DFT results

Q: What does DFT (PBE) give for Mn$_2$HgSSe$_2$ [Imm2, orthorhombic]?
A: The ΔE$_f$ is -0.33 eV/atom.

Q: What does r2SCAN meta-GGA give for Mg2Cd3ZnTe6 [C222] (+1% uniaxial strain along [100])?
A: The calculated band gap E$_g$ is 1.78 eV.

In experiments on ZnSiO3 (ilmenite, R-3) at ambient pressure, the density is 5.253 g/cm³ (X-ray density, powder X-ray diffraction).
Task: estimate the DFT (PBE) result for ZnSiO$_3$ [C2/m, monoclinic] (at 6 GPa).
Answer: a-axis lattice constant 14.38 angstrom, cell parameter along the b axis 2.752 angstrom, cell parameter along the c axis 5.202 angstrom, theoretical density 4.681 g cm⁻³, avg. NN distance r$_{NN}$ 1.775 angstrom and ⟨d⟩ from the Zn site to its 3 NNs 1.923 angstrom

Q: What does GFN1-xTB (tight binding) give for a sheet of TaNbMo2Se8?
A: The DOS within ~0.2 eV of E$_F$ is 0.650 states/eV per atom.

Task: estimate the DFT (PBEsol) result for ordered Mg$_{0.4}$Zn$_{0.6}$O [R3m, rhombohedral] (at 3 GPa).
Answer: volume per atom 11.6 Å³ per atom

Q: What does DFT (PBEsol) give for Zr$_2$PbCaO$_6$ [P4/mmm, tetragonal] (remark: doubtful)?
A: The conduction-band effective mass is 0.69 m_e.

Task: estimate the DFT (PBEsol) result for TaW [Pm-3m].
Answer: DOS within ~0.2 eV of E$_F$ 0.684 states/eV per atom, mean Fermi velocity ⟨v$_F$⟩ 7.137 10⁵ m/s, G$_{VRH}$ 79.83 GPa, Young's modulus (Voigt–Reuss–Hill average) 217.7 GPa, elastic tensor component C$_{11}$ 391.3 GPa and elastic tensor component C$_{12}$ 202.4 GPa

Task: estimate the PBEsol+U result for GaZnScO$_4$ [R3m, rhombohedral].
Answer: volume per atom 11.1 Å³ per atom

In experiments on ZnO (P63mc), the volume is 11.90 Å³/atom (293 K, diffraction).
Q: What does revPBE give for ZnO [F-43m]?
A: The volume per atom is 12.6 Å³ per atom.

Task: estimate the r2SCAN meta-GGA result for gray antimony (Sb) (uniaxial strain ε = +2% along [11$\bar{2}$0]) (remark: doubtful: the average over energy may be far from the value at the Fermi level itself, and can even change the other way).
Answer: DOS within ~0.2 eV of E$_F$ 0.056 states/eV per atom

Task: estimate the rev-vdW-DF2 result for ordered Sn$_{0.5}$Ge$_{0.5}$Se [Pmc2$_1$, orthorhombic] (+1.5% biaxial strain in (001), no Poisson relaxation).
Answer: calculated band gap E$_g$ 0.70 eV

Task: estimate the r2SCAN+D3(BJ) result for ScHO$_2$ [Cmc2$_1$, orthorhombic] (at 4 GPa).
Answer: wavenumber of the lowest-lying optical phonon at the Brillouin zone centre (negative if imaginary) 159.8 cm-1

In experiments on Mg0.5Zn0.5O (alloy), the band gap is 4.5 eV (film).
Q: What does DFT (PBE) give for ordered Mg$_{0.5}$Zn$_{0.5}$O [P3m1, trigonal] (uniaxial strain ε = -1.5% along [11$\bar{2}$0])?
A: The calculated band gap E$_g$ is 1.79 eV.

When CaS (Fm-3m) is measured, the static permittivity is 9.3.
Task: estimate the PBE+D3 result for rock-salt CaS [Fm-3m].
Answer: low-frequency dielectric constant 11.7

Task: estimate the DFT-LDA result for β-InSe [P63/mmc] (-3% biaxial strain in the (0001) plane).
Answer: wavenumber of the lowest-lying optical phonon at the Brillouin zone centre (negative if imaginary) 16.90 cm-1

Q: What does r2SCAN meta-GGA give for CdZn3O4 [Cm] (at 12 GPa)?
A: The hole conductivity effective mass (directional harmonic mean) is 0.460 m_e.